First-principles data

Crystal; Space group; Case; Theory; Result; lab value
ScGa4AlAs6; P3m1; -; PBEsol; hole effective mass mh* harmonically averaged over directions 0.209 m_0; -
Ni5AsTe2; I4/mmm; -; rVV10; "C33 64.87 GPa; C44 30.02 GPa; Poisson's ratio (Hill) 0.314"; -
CdTlAs3O6; R3; -; r2SCAN; electron effective mass 0.86 m_0; -
1T-vanadium(IV) sulfide; -; +2.4% uniaxial deformation along [11-20]; rVV10; net spin moment 0.23 μB/atom; -
Fe4AlGe3; Im-3m; -; PBEsol; "mean density of states in a window of roughly ±0.4 eV centred on EF 0.647 states/eV per atom; GH 96.90 GPa; VRH Young's modulus 251.9 GPa; highest Γ-point phonon frequency of the simulation cell 372.1 cm^-1; mixing energy relative to FeAl and FeGe in the Pm-3m structure -41.52 meV/atom; Poisson's ratio (Hill) 0.300"; -
Ca5Mg; P4/mmm; -; PET-OMat-S (machine-learned potential); mean atomic volume 38.7 Å³ per atom; -
MnGa4; Im-3m; +2% (001) biaxial strain, out-of-plane dimension fixed; r2SCAN+rVV10; "mean density of states in a window of roughly ±0.4 eV centred on EF 0.253 states/eV per atom; largest atomic spin magnetic moment 2.121 μB; E_strained − E_unstrained 8.820 meV/atom; average in-plane stress (σxx + σyy)/2 (tensile > 0) 3.921 GPa"; unstrained MnGa4 (cubic PtHg4 type, Im-3m): ordered moment = 0.8 μB (for Mn, 1.5 K, neutron powder diffraction)
K2NiSe2; Immm; -; SevenNet-l3i5 (machine-learned potential); mean atomic volume 26.4 Å³ per atom; -
Rb2AcYTe4; P2/m; -; PBEsol; mean atomic volume 39.1 Å³ per atom; -
SrCu2Te2; P-3m1; -; SevenNet-l3i5 (machine-learned potential); lowest q = 0 optical phonon frequency ν_opt (minus sign if imaginary) 34.53 cm^-1; -
HfTiRuN3; I4mm; -; PBEsol; enthalpy of formation -1.12 eV per atom; -
Ga2BiSbSe4Te2; Cm; -; r2SCAN+D3(BJ); "theoretical density 6.396 g/cm^3; average nearest-neighbor distance 2.697 Å; a-axis lattice constant 20.70 Å; lattice parameter b 3.848 Å; unit-cell edge length c 7.086 Å; interaxial angle β in the conventional cell 106.7 deg"; -
BaCaSr4In2O2; I4/mmm; sheared by +2.25% between the [001] and [100] axes; r2SCAN; lowest q = 0 optical phonon frequency ν_opt (minus sign if imaginary) 20.99 cm^-1; -
YScIn2N4; P4mm; -; PBEsol; "GH 108.6 GPa; VRH Young's modulus 270.8 GPa; C11 327.6 GPa; C12 73.01 GPa; C13 126.3 GPa"; -
LaCo2NiCu2; Cccm; -; PET-OMat-S (machine-learned potential); "transverse acoustic velocity vT in polycrystalline form 2.412 km/s; Debye temperature from elastic wave velocities 327.2 K"; -
GeInF5; C2/c; on the lattice of GeBiF5; PBEsol; "lowest q = 0 optical phonon frequency ν_opt (minus sign if imaginary) -62.44 cm^-1; mean clamped-ion dielectric constant 2.585; static refractive index n(0) averaged over directions 1.608"; -